* Sr2TiRuO6 (P4/mmm, No. 123), -1.5% biaxial strain in the (001) plane: PET-OMat-S (machine-learned potential) volume per atom 12.1 Å³/atom
* HMnO2 (Cmcm): r2SCAN meta-GGA volume per atom 8.7 Å³/atom [measured: HMnO2 (Pnma): volume = 8.72 Å³/atom (diffraction)]
* MnFeCo2Ni4 (C2/m): MEAM (force field) volume per atom 11.3 Å³/atom
* SnSi5Ge6 (Cm): r2SCAN meta-GGA unit-cell parameter a 17.39 angstrom, lattice parameter b 3.983 angstrom, unit cell dimension c 7.973 angstrom, ρ_calc 4.294 g/cc, nearest-neighbor distance averaged over all atoms 2.412 angstrom, cell angle beta (conventional cell) 103.3 degrees
* yttrium orthoscandate (YScO3) (P63/mmc, No. 194): DFT-LDA volume per atom 12.8 Å³/atom
* cubic perovskite strontium tin oxide: DFT (PBE) volume per atom 13.9 Å³/atom [measured: SrSnO3 (Pnma): volume = 13.07 Å³/atom (diffraction)]
* cobalt metal (Co) (Fd-3m, No. 227): DFT-LDA volume per atom 10.5 Å³/atom [measured: Co (Fm-3m): volume = 11.13 Å³/atom (291 K, diffraction)]
* Ba3ZrTi2O9 (P4/mmm, No. 123), +1.5% shear strain between [110] and [001]: r2SCAN meta-GGA energy relative to the unstrained structure 1.066 meV/atom, τ_shear 1.691 GPa